Simulation summary

compound & space group & theory & bulk modulus B [GPa] & experiment \\
\hline
gold aluminum selenide AuAlSe$_2$ & No. 84 & r²SCAN+rVV10 & 19 & - \\
titanium niobium carbide TiNb$_5$C$_5$ & No. 12 & DFT (r2SCAN) & 269 & - \\
ZnBa$_2$Si$_2$O$_7$ & No. 15 & DFT (r2SCAN) & 85 & - \\
bismuth indium telluride BiIn$_3$Te$_2$ & No. 156 & r²SCAN+rVV10 & 26 & - \\
Sc$_8$CN$_3$ & No. 166 & r²SCAN+rVV10 & 104 & - \\
spinel MgY$_2$Te$_4$ & - & DFT (r2SCAN) & 43 & - \\
NaBi5O8 & P-1 & DFT (r2SCAN) & 29 & - \\
2H-AuAlO2 & P63/mmc & r²SCAN+U+rVV10 & 201 & - \\
BaLaInO4 & Pca21 & DFT (r2SCAN) & 110 & - \\
Cu$_2$ScLaSi$_2$ & P-3m1, no. 164 & DFT (r2SCAN) & 100 & - \\
Ge$_2$Se$_3$ & No. 14 & DFT (r2SCAN) & 18 & - \\
Pd-Ga compound Pd$_{13}$Ga$_2$ & No. 12 & DFT (r2SCAN) & 182 & - \\
B11 TiAg & P4/nmm & DFT (r2SCAN) & 115 & - \\
NaFeF3 & Pnma & r²SCAN+U & 71 & - \\
scandium zirconium nitride Sc$_7$ZrN$_8$ & No. 225 & DFT (r2SCAN) & 221 & - \\
niobium beryllium silicide Nb$_2$BeSi & No. 38 & DFT (r2SCAN) & 194 & - \\
SrTa2O3(PO4)2 & R-3m & DFT (r2SCAN) & 94 & - \\
vuorelainenite (V$_2$MnO$_4$) & - & DFT (r2SCAN) & 177 & - \\
NbZn2Al & P4/mmm & DFT (r2SCAN) & 137 & - \\
BaWO4 & P21/c & DFT (r2SCAN) & 66 & BaWO4 (scheelite, I41/a): bulk modulus 52 GPa (300 K, powder x-ray diffraction under pressure) \\
Ta-Ni compound Ta$_4$Ni$_3$ & No. 191 & r²SCAN+rVV10 & 232 & - \\
beryllium (Be) & No. 194 & DFT (r2SCAN) & 125 & bulk modulus 115 GPa (hcp) \\
copper mercury indium sulfide CuHg$_2$InS$_4$ & No. 31 & r²SCAN+rVV10 & 68 & - \\
Hf-Ni compound HfNi$_3$ & No. 59 & r²SCAN+rVV10 & 201 & - \\
In$_2$AsS & No. 123 & r²SCAN+rVV10 & 76 & - \\
HgAg$_2$GeTe$_2$S$_2$ & No. 5 & r²SCAN+rVV10 & 42 & - \\
Pb$_3$GeO$_5$ & No. 4 & r²SCAN+rVV10 & 39 & - \\
Zr-Hg compound Zr$_5$Hg$_3$ & No. 140 & DFT (r2SCAN) & 114 & - \\
Sr-Au-Cd compound Sr$_4$AuCd$_3$ & No. 25 & DFT (r2SCAN) & 29 & - \\
Fe-Co compound Fe$_5$Co$_3$ & No. 229 & DFT (r2SCAN) & 207 & - \\
Cu$_2$MoO$_7$Se & No. 14 & r²SCAN+U+rVV10 & 64 & - \\
Sr-Sn-Bi compound Sr$_2$SnBi$_2$ & No. 71 & DFT (r2SCAN) & 38 & - \\